Simulation summary

Formula, Symmetry, System, experimental value, Theory, Remark, Result
Zn2MgSe3, I-4m2, -, -, PBE+D4, -, formation energy -0.86 eV per atom
SrGaSnH, P3m1, +3% uniaxial strain along [0001], -, PBE+D3, -, "energy relative to the unstrained cell 2.885 meV/atom; uniaxial stress, positive in tension 1.385 GPa"
KAsF6, R-3m, -, "KAsF6 (R-3): highest zone-centre phonon 703 cm⁻¹ (powder, infrared absorption)", PBEsol, without LO-TO splitting, highest zone-center phonon 665 cm⁻¹
TiO2(B), C2/m, -, "TiO2 (phase not stated): Young's modulus 280 GPa (typical, dense ceramic), longitudinal speed of sound 9.15 km/s (298 K); TiO2 (rutile, P42/mnm): shear modulus 108.1 GPa (isotropic polycrystalline average), Poisson's ratio 0.28", PBEsol, -, shear modulus (Hill average) 64.17 GPa; Young's modulus (Hill average) 173.5 GPa; energy relative to the anatase structure 1.55 meV/atom; Poisson's ratio (Hill average) 0.352; longitudinal speed of sound in a polycrystal 8.664 km/s
fluorite-type In2Au, -, -, -, PBEsol, without LO-TO splitting, highest zone-center phonon 122 cm⁻¹
TiSiC2, P3m1, -, -, HSE06, -, theoretical band gap 1.73 eV
gamma-TiAl, P4/mmm, 1 + 1 superlattice, TiAl (phase not stated): resistivity 48.5 μΩ cm (fused sample), PBEsol, doubtful, resistivity from phonons at 300 K (along c) 30.85 μΩ cm; electron-phonon coupling constant λ 0.434
B1 NaCl, -, -, "a = 5.643 Å, density 2.16 g/cm³ (halite, 298 K)", PBEsol, -, lattice constant a 5.608 Å; density 2.200 g/cm³; mean distance to the nearest neighbour 2.804 Å; mean distance from Cl to its 6 nearest neighbours 2.804 Å
NiW, Pm-3m, -, -, PET-OMat-S (machine-learned potential), -, formation energy 0.33 eV per atom
Mo3Nb, Fm-3m, -, -, r2SCAN, -, density of states within about 0.4 eV of the Fermi level 0.492 states/eV per atom
MgTe, Cmc21, -, -, PET-OMAD-S (machine-learned potential), -, shear modulus (Hill average) 11.45 GPa; Young's modulus (Hill average) 31.09 GPa; Poisson's ratio (Hill average) 0.357; longitudinal speed of sound in a polycrystal 3.694 km/s; transverse speed of sound in a polycrystal 1.740 km/s; elastic Debye temperature 181.1 K
Li2O, Fm-3m, shear strain of +2.25% between the [001] and [110] directions, -, PBEsol, -, lowest optical phonon at the zone centre (negative if imaginary) 425.3 cm⁻¹
KMgSb, P4/nmm, -, -, PBEsol, -, shear modulus (Hill average) 15.29 GPa; Young's modulus (Hill average) 37.93 GPa; elastic constant C11 56.10 GPa; elastic constant C12 7.73 GPa; elastic constant C13 14.14 GPa; elastic constant C33 36.96 GPa
Mg2BaSb2, P-3m1, constrained to the BaMg2Bi2 lattice, -, LDA, -, bulk modulus 33 GPa
antifluorite Na2Se, -, -, -, mBJ, -, electron effective mass 0.38 electron masses
gamma-AgMgSb, -, -, AgMgSb (I-4c2): volume 22.27 Å³/atom (diffraction), PET-OMAD-S (machine-learned potential), -, volume 22.6 Å³ per atom
SnO2, Cc, -, SnO2 (P42/mnm): band gap 3.5 eV (approximate), r2SCAN, -, theoretical smallest direct gap 2.829 eV
wurtzite AlP, P63mc, -, -, AM05, -, electron effective mass 0.32 electron masses
ZrSc3Ru4, Im-3m, -, -, PBEsol, -, formation energy -0.56 eV per atom
zinc-blende GaAs, F-43m, -, "bulk modulus 75.4 GPa (single crystal, 298 K, from single-crystal elastic constants)", PBEsol, -, bulk modulus 70 GPa
D022 Al3Ti, I4/mmm, under biaxial strain of +1.5% in the (001) plane, "Al3Ti (I4/mmm): resistivity 20 μΩ cm (film, approximate value)", r2SCAN, -, lowest optical phonon at the zone centre (negative if imaginary) 201.1 cm⁻¹; resistivity from phonons at 300 K (in the basal plane) 11.15 μΩ cm; resistivity from phonons at 300 K (along c) 11.63 μΩ cm; electron-phonon coupling constant λ 0.188; electrons' mean free path at 300 K 13.66 nm
MoTi, Pm-3m, constrained to the TiRu lattice, -, revPBE, -, "density of states within about 0.2 eV of the Fermi level 1.473 states/eV per atom; mean Fermi velocity 4.675 10⁵ m/s; Drude plasma energy (mean over directions) 9.325 eV; resistivity times mean free path, ρλ (mean over directions) 3.495 10⁻¹⁶ Ω m²"
KCs3F4, Pm-3m, -, -, PBEsol, doubtful: the cell and its end members may not have kept one structure, energy of mixing from CsF and KF in the Fm-3m structure 32.65 meV/atom
CuNa2O2, I4/mmm, -, -, PBEsol, -, magnetic moment 0.20 μB per atom
B2 AuLu, -, under biaxial strain of +3% in the (001) plane, unstrained AuLu (Pm-3m): volume 21.35 Å³/atom (diffraction), PBE+D3(BJ), -, volume 21.9 Å³ per atom
Al4Ni3Co, Im-3m, -, -, revTPSS, doubtful, largest spin moment on one atom 0.838 μB
zinc-blende InP, F-43m, -, thermal conductivity 70 W/(m K) (cubic), PBEsol, -, mean lattice thermal conductivity at 300 K 62.99 W/(m K); mean lattice thermal conductivity at 300 K with a single isotope of each element 63.67 W/(m K)
sphalerite (ZnS), -, under biaxial strain of -2% in the (001) plane, -, Stillinger-Weber (force field), -, "energy relative to the unstrained cell 5.161 meV/atom; mean in-plane stress, positive in tension -2.321 GPa"
rock-salt RbI, Fm-3m, -, "shear modulus 5.03 GPa, Young's modulus 13 GPa (polycrystal, 298 K), C11 25.83 GPa (NaCl structure, single crystal, 298 K, adiabatic, ultrasonic), C12 3.75 GPa (rock salt, single crystal), C44 2.81 GPa (single crystal, 240 K)", LDA, -, shear modulus (Hill average) 6.28 GPa; Young's modulus (Hill average) 16.52 GPa; elastic constant C11 38.00 GPa; elastic constant C12 3.19 GPa; elastic constant C44 2.65 GPa
2H-Ag, -, under biaxial strain of +1% in the (0001) plane, -, PBEsol, -, strain normal to the (0001) plane -0.831 %
MgGeN2, R3m, under biaxial strain of -1.5% in the (0001) plane, -, PBEsol on HSE06 bands with spin–orbit coupling, -, "electron mobility at 300 K (mean over directions) 838.8 cm²/(V s); electron mobility at 300 K (in the strained plane, on average) 919.1 cm²/(V s); electron mobility at 300 K (normal to the strained plane) 678.2 cm²/(V s)"
TaSiC2, R3m, -, -, PET-OMAD-S (machine-learned potential), -, formation energy 0.07 eV per atom